DFT results

[DFT-PBEsol] H-phase AlTi2C, neutral C vacancy defect, 32-atom cell: average outward displacement of the defect's nearest neighbors = 0.061 Å, maximum change in position of a host atom = 0.061 Å
[DFT-r2SCAN] KF (Fm-3m), (001) surface, 5.3 Å film: CBM depth below vacuum = 0.38 eV
[DFT-PBEsol] Al2GaPAs2 (P3m1): enthalpy of formation = -0.43 eV per atom
[DFT-PBE] CoFe (R-3m), (11-20) surface, 5.1 Å film: average nearest-neighbor distance ⟨dNN⟩ = 2.419 Å, height difference between the highest and lowest nuclei in the film = 3.765 Å, separation of the closest pair of atoms = 2.399 Å
[MACE-MPA-0 (machine-learned potential)] TiCr2S4(001) surface (C2/m), 15.8 Å film: E_surf = 0.29 J m-2
[DFT (LDA)] alpha-cristobalite-like CO2(100) surface, 8.0 Å film: E_vac − E_VBM = 8.46 eV
[DFT (LDA)] cubic pyrochlore Ta2Ca2O7 (remark: doubtful: it includes the strain energy of another functional's geometry): enthalpy of formation = -3.39 eV per atom
[PBE+D3(BJ)] Bi2Te3 (R-3m), ultrathin sheet, 2 layers: CBM depth below vacuum = 4.40 eV; vs measured: Bi2Te3 (R-3m): electron affinity 5.2 eV
[DFT-PBEsol] BaSi2 (P6/mmm), (11-20) surface, 10.3 Å film: E_vac − EF = 3.12 eV
[DFT-PBE] fcc Cu, neutral interstitial N, 27-atom cell: electronic density of states near the Fermi level (within about 0.4 eV) = 0.300 states/eV per atom
[WC] L12-ordered PtFe3(111) surface, 4.2 Å film: electronic density of states near the Fermi level (within about 0.2 eV) = 1.269 states/eV per atom, spin polarization around the Fermi energy = -63.08 %, largest on-site spin moment = 2.709 Bohr magnetons
[DFT-PBE] zinc-blende ZnSe (F-43m), Au substituting for Zn, 1 in 16: unit-cell parameter a = 5.752 Å, average distance from the impurity site to the 4 nearest atoms = 2.583 Å, lattice volume change on a per-atom basis = 0.683 %
[DFT-r2SCAN] cubic perovskite SnCsCl3: computed bandgap = 1.03 eV; vs measured: band gap 2.83 eV (cubic perovskite, powder, 300 K, UV-visible diffuse reflectance)
[BLYP] L11 NiCu (R-3m), (11-20) surface, 7.4 Å film: magnetic moment per atom = 0.20 μB per atom
[SevenNet-l3i5+D3(BJ) (machine-learned potential)] ordered Hf0.5Zr0.25Ti0.25O2 (Pm), neutral Hf vacancy defect (site 1 of 2), 24-atom cell, from the pure elements: E_form = 16.27 eV
[DFT-PBE] orthorhombic MgSiN2(100) surface, 13.3 Å film: average nearest-neighbor distance ⟨dNN⟩ = 1.804 Å, height difference between the highest and lowest nuclei in the film = 11.73 Å, separation of the closest pair of atoms = 1.656 Å